Computed values

Calculations on NbZrSnSe6 in R3, No. 146 with r2SCAN+rVV10 (remark: without LO-TO splitting) yield a highest zone-center phonon of 242 cm⁻¹.

Calculations on Y3PdZn2 in P4/mmm, No. 123 with MACE-MPA-0 (machine-learned potential) (remark: without LO-TO splitting) yield a highest zone-center phonon of 132 cm⁻¹.

Calculations on K2TlAsBr6 in R3, No. 146 with DFT (PBEsol) (remark: without LO-TO splitting) yield a highest zone-center phonon of 160 cm⁻¹.

With r2SCAN+D3(BJ), we obtain for AgTaO3 in Pm-3m (remark: without LO-TO splitting) a highest zone-center phonon of 565 cm⁻¹.

Calculations on Ga2Al5Sb7 in R3m, No. 160 with r2SCAN meta-GGA (remark: without LO-TO splitting) yield a highest zone-center phonon of 332 cm⁻¹.

Calculations on HgMg3Te4 in Amm2, No. 38 with CHGNet 0.3.0 (machine-learned potential) (remark: without LO-TO splitting) yield a highest zone-center phonon of 176 cm⁻¹.

Calculations on TaAu5 in C2/m (+3% biaxial strain in the (001) plane, other dimensions held) with r2SCAN meta-GGA (remark: without LO-TO splitting) yield a highest zone-center phonon of 141 cm⁻¹.

With r2SCAN+D3(BJ), we obtain for ZrSn2S4Se2 in P3m1, No. 156 ([11-20] axis strained uniaxially by -1.5%) (remark: without LO-TO splitting) a highest zone-center phonon of 354 cm⁻¹.

With DFT (PBEsol), we obtain for Ga4InAs5 in I-4m2, No. 119 (remark: without LO-TO splitting) a highest zone-center phonon of 268 cm⁻¹.

When BiSbTe3 (alloy, R-3m) at ambient pressure is measured, the highest zone-centre phonon is 155.5 cm⁻¹ (Raman). Calculations on BiSbTe3 in P2/m, No. 10 (pressurized to 1 GPa) with PET-OMAD-S+D3(BJ) (machine-learned potential) (remark: without LO-TO splitting) yield a highest zone-center phonon of 158 cm⁻¹.

Calculations on L21 MnFe2Ga with DFT-LDA (remark: not the ground state; without LO-TO splitting) yield a highest zone-center phonon of 294 cm⁻¹.

Calculations on TiMoS3Se in P3m1, No. 156 with rVV10 (remark: without LO-TO splitting) yield a highest zone-center phonon of 397 cm⁻¹.

Calculations on KTlS3 in Cmc2_1, No. 36 (shear strain of +3.38% between the [001] and [010] directions) with DFT (PBEsol) (remark: without LO-TO splitting) yield a highest zone-center phonon of 442 cm⁻¹.

With PET-MAD-S 1.6 (machine-learned potential), we obtain for CsMgBeBr5 in P1, No. 1 (remark: without LO-TO splitting) a highest zone-center phonon of 550 cm⁻¹.

Calculations on RbLiTeF6 in P312 with PET-MAD-S 1.6 (machine-learned potential) (remark: without LO-TO splitting) yield a highest zone-center phonon of 524 cm⁻¹.

Calculations on TiNiSi in C2/m with SevenNet-0 (machine-learned potential) (remark: without LO-TO splitting) yield a highest zone-center phonon of 395 cm⁻¹.